DFT results

1. 3R-InAgO₂, +3% equibiaxial strain in (0001): DFT-PBE strain-induced change in total energy 13.60 meV atom⁻¹, average in-plane normal stress (+ tensile, − compressive) 4.842 GPa
2. perovskite TaKO₃, -2.4% equibiaxial strain in (001): TPSS computed minimum direct band gap 2.958 eV; vs experiment: unstrained TaKO3 (Pm-3m): smallest direct gap = 4.35 eV (single crystal, spectroscopic ellipsometry)
3. TiP-type ZrAs, +2% equibiaxial strain in (0001): DFT-PBEsol lattice parameter a 3.857 Å, c lattice constant 12.60 Å, ρ 6.801 g/cm3, average distance from each atom to its closest neighbor 2.696 Å, distance from zirconium to the closest atom in its first coordination shell 2.663 Å, distance from zirconium to the furthest atom in its first coordination sphere 2.795 Å; vs experiment: unstrained ZrAs (P63/mmc): a = 3.805 Å (powder X-ray diffraction)
4. bcc V, +1% equibiaxial strain in (001): DFT-r2SCAN cell volume per atom 13 Å3/atom; vs experiment: unstrained V (Im-3m): volume = 13.83 Å³/atom (298 K, diffraction)
5. half-Heusler SnNiHf (F4̄3m, #216), at a pressure of 12 GPa: PET-OMAD-S (machine-learned potential) cell volume per atom 17 Å3/atom; vs experiment: SnNiHf (F-43m) at ambient pressure: volume = 18.76 Å³/atom (diffraction)
6. YAlO₃ (P3m1, #156): DFT-PBEsol min. optical phonon freq. at Γ (imag. as negative) 140.1 cm^-1, average high-frequency dielectric constant 4.090, direction-averaged n(0) 2.022, linear birefringence (e-ray index minus o-ray index) -0.081; vs experiment: YAlO3 (Pnma): size of the birefringence = 0.017 (single crystal, at 589 nm); YAlO3 (orthorhombic distorted perovskite (Pbnm), Pnma): electronic permittivity = 3.625 (single crystal, along b, 300 K, spectroscopic ellipsometry); YAlO3 (orthorhombic, Pnma): refractive index = 1.938 (single crystal, at 589 nm, birefringent)
7. AlBN₂ (P4̄m2, #115), +4.5% biaxial strain parallel to (001), zero out-of-plane strain: DFT (LDA) computed minimum direct band gap 2.773 eV
8. NbHf₂CN₂ (P3m1, #156): PET-OMat-S (machine-learned potential) bulk modulus 251 GPa
9. InTi₂B (P6₃/mmc, #194): DFT-PBEsol resistivity ρ at 300 K 22 micro-ohm cm
10. LiBa (Pm3̄m, #221): DFT-r2SCAN cell volume per atom 44 Å3/atom
11. B2 AuLu, +3% biaxial strain parallel to (001), zero out-of-plane strain: PBE+D3(BJ) near-Fermi-level density of states (DOS, window half-width ≈ 0.2 eV) 0.500 states/eV per atom, mean Fermi velocity ⟨vF⟩ 6.960 10⁵ m/s, average in-plane normal stress (+ tensile, − compressive) 6.120 GPa
12. diamond cubic Sn, +3% equibiaxial strain in (001): DFT-PBE cell volume per atom 38 Å3/atom; vs experiment: unstrained Sn (Fd-3m): volume = 34.19 Å³/atom (diffraction)
13. BiSc₄Sb₃ (Pm3̄m, #221): DFT-PBEsol (remark: doubtful: the k-mesh, or the interpolation on it, may be too coarse) directionally averaged linear coefficient of thermal expansion (CTE) at 300 K 11.29 ×10⁻⁶ K⁻¹, Grüneisen parameter at 300 K 1.495
14. CuLi₂Sb (P6₃/mmc, #194): DFT-PBEsol near-Fermi-level density of states (DOS, window half-width ≈ 0.2 eV) 0.084 states/eV per atom, VRH shear modulus G 31.52 GPa, Hill Young's modulus EH 77.34 GPa, elastic constant C11 130.2 GPa, elastic constant C12 45.15 GPa, elastic constant C13 8.03 GPa
15. K2CdCl4 (I4/mmm): vdW-DF2 (remark: without LO-TO splitting) top zone-centre optical mode 244 cm^-1
16. Ti₂CSn MAX phase (P6₃/mmc, #194): DFT-PBEsol formation energy from the elements -0.8 eV/atom
17. NbTaB₂ (P6̄m2, #187): rSCAN near-Fermi-level density of states (DOS, window half-width ≈ 0.2 eV) 0.128 states/eV per atom
18. 6H-SiC (P6₃mc, #186), +2.4% equibiaxial strain in (112̄0): GFN1-xTB (tight binding) cell volume per atom 12 Å3/atom; vs experiment: unstrained SiC (6-layer polytype, P63mc): volume = 10.36 Å³/atom (diffraction)
19. hexagonal InN, +3.6% equibiaxial strain in (0001): DFT-PBEsol VRH shear modulus G 53.47 GPa, Hill Young's modulus EH 137.8 GPa, elastic constant C11 187.9 GPa, elastic constant C12 75.69 GPa, elastic constant C13 73.29 GPa, elastic constant C33 160.1 GPa; vs experiment: InN (P63mc): C11 = 225 GPa (film, grazing-incidence inelastic x-ray scattering), C13 = 108 GPa (film, grazing-incidence inelastic x-ray scattering), C33 = 265 GPa (film, grazing-incidence inelastic x-ray scattering); unstrained InN (P63mc): C12 = 104 GPa (298 K)
20. ZrV3 (Fm-3m): DFT-PBEsol cell volume per atom 15 Å3/atom
21. Ru₃Rh (P6̄m2, #187): MACE-MPA-0 (machine-learned potential) (remark: without LO-TO splitting) top zone-centre optical mode 228 cm^-1
22. Al₄SbP₃ (P4̄3m, #215): DFT-r2SCAN (remark: doubtful: it includes the strain energy of another functional's geometry) formation energy from the elements -0.6 eV/atom
23. zinc-blende ZnS, -2% equibiaxial strain in (001): Stillinger-Weber (force field) strain-induced change in total energy 5.176 meV atom⁻¹, average in-plane normal stress (+ tensile, − compressive) -2.325 GPa
24. Ge₂SiC (P4̄m2, #115), uniaxially strained by -1% along [001]: DFT-PBEsol transverse acoustic velocity vT in polycrystalline form 3.974 km s⁻¹, θD from the mean sound velocity 517.9 K